Simulation summary

- Li3AlF6 (No. 146): DD-r2SCANH calculated bandgap energy 15.1 eV
- scheelite NaTcO4: DFT (PBE) calculated bandgap energy 3.0 eV
- alpha-MgH2 (P42/mnm): GW (G0W0@HSE06) calculated bandgap energy 6.6 eV
- BaMnCuP2 (No. 67): r2SCAN meta-GGA calculated bandgap energy 0.0 eV
- PbSnMo2S6 (Pc): HSE06 hybrid DFT calculated bandgap energy 0.6 eV
- CsCrBr2Cl (C2221): r2SCAN+rVV10 calculated bandgap energy 0.4 eV
- KW(PO4)2 (No. 12): r2SCAN meta-GGA calculated bandgap energy 0.2 eV
- TlCaI3 (R3c): DD-r2SCANH with spin-orbit coupling calculated bandgap energy 4.7 eV
- antifluorite K2PtCl6 (No. 225): HSE06 hybrid DFT calculated bandgap energy 3.1 eV
- KMg2Zn2P3 (R-3m): r2SCAN+rVV10 calculated bandgap energy 1.3 eV
- NaLaOS (P4/nmm): r2SCANh calculated bandgap energy 4.3 eV
- BiAu3S3 (No. 164): HSE06 hybrid DFT calculated bandgap energy 1.3 eV
- β-As2Te3: HSE06 hybrid DFT calculated bandgap energy 0.6 eV [observed: As2Te3 (C2/m): band gap = 1.0 eV (298 K)]
- LuBi2InO6 (No. 146): r2SCAN+U calculated bandgap energy 3.4 eV
- BiSeI (No. 62): HSE06 hybrid DFT calculated bandgap energy 2.2 eV [observed: optical gap = 1.29 eV (roughly, at an unstated temperature, by diffuse reflectance, on a single crystal)]
- Nd2O2S (P-3m1): HSE06 hybrid DFT (remark: 4f levels left out) calculated bandgap energy 3.9 eV [observed: band gap = 4.28 eV (optical band gap)]
- PbCdSe2 (P3m1): HSE06 hybrid DFT calculated bandgap energy 1.6 eV
- LiSiON (No. 9): HSE06 hybrid DFT calculated bandgap energy 5.7 eV
- KAlF3 (No. 225): HSE06 hybrid DFT calculated bandgap energy 4.3 eV
- zincblende AgI: HSEsol calculated bandgap energy 2.4 eV [observed: band gap = 2.8 eV (zincblende)]
- Hg2SnS4 (No. 82): G0W0 with spin-orbit coupling calculated bandgap energy 1.8 eV
- NaAlTe2 (No. 122): DD-RSH-CAM with spin-orbit coupling calculated bandgap energy 3.7 eV
- NaCdBi (No. 62): r2SCAN meta-GGA calculated bandgap energy 0.0 eV
- SnPSeS2 (No. 7): HSE06 hybrid DFT calculated bandgap energy 2.4 eV